Crystal & Space group & Case & Method & Result & lab value \\
\hline
dolomite-type SrB$_2$SnO$_6$ & - & - & PW91 & volume 12 Å³/atom & volume 11.82 Å³/atom (diffraction) \\
HfSnO$_4$ & Cmmm, #65 & -2.4% [100] uniaxial strain & PET-OMAD-S (machine-learned potential) & energy relative to the unstrained cell 7.603 meV/atom; uniaxial stress, positive in tension -8.386 GPa & - \\